Calculated properties

crystal & space group & system & theory & remark & result & experiment \\
\hline
double perovskite TaScBa$_2$O$_6$ & Fm$\bar{3}$m & - & HSE06 & - & theoretical bandgap 4.7 eV & band gap = 4.66 eV (powder, diffuse reflectance) \\
HfGeN$_2$O & I4mm & in the HfZrN$_2$O lattice & r²SCAN & - & average nearest-neighbor distance 1.984 angstrom; mean distance between the germanium site and the 5 closest atoms 2.074 angstrom & - \\
Cu2Al & Cmcm & - & PBEsol & - & ρ(300 K) 5 uOhm cm & - \\
AlB$_2$N$_3$ & P3m1 & uniaxial strain ∥ [11$\bar{2}$0]: +1%, transverse dimensions constant & HSE06 & - & theoretical E$_g$ (direct) 5.734 eV & - \\
AuCs$_2$Br & R3m & - & PBEsol & - & arithmetic mean of the Voigt and Reuss shear moduli 4.58 GPa; Young's modulus (Voigt–Reuss–Hill average) 12.09 GPa; C$_{11}$ 14.74 GPa; C$_{12}$ 8.54 GPa; C$_{13}$ 8.66 GPa & - \\
CaRh2GaSi & I4mm & - & AM05 & - & density of states within about 0.2 eV of the Fermi energy 0.407 states/eV per atom & - \\
eta-Sn$_4$Au & Ccce & - & r²SCAN+SOC & - & theoretical bandgap 0.0 eV & - \\
ZrAgPO$_5$ & C2/c & - & LDA & doubtful: it includes the strain energy of another functional's geometry & E$_f$ -2.6 eV atom⁻¹ & - \\
FePt4 & I4/m & - & r²SCAN & - & density of states within about 0.2 eV of the Fermi energy 0.999 states/eV per atom; spin polarization near the Fermi level -42.59 %; largest local magnetic moment (spin contribution) 3.468 μ_B & - \\
HgAu$_2$GeS$_2$Te$_2$ & Fmm2 & - & HSE06 & - & volume per atom 27 Å³/atom & - \\
IrAgCu2 & Pmm2 & - & r²SCAN+SOC & - & density of states within about 0.2 eV of the Fermi energy 0.685 states/eV per atom; mean carrier speed at the Fermi energy 3.298 10⁵ m/s & - \\
GaInTi$_6$N$_2$ & Fm$\bar{3}$m & - & PET-OMAD-S (machine-learned potential) & - & bulk modulus K 150 GPa & - \\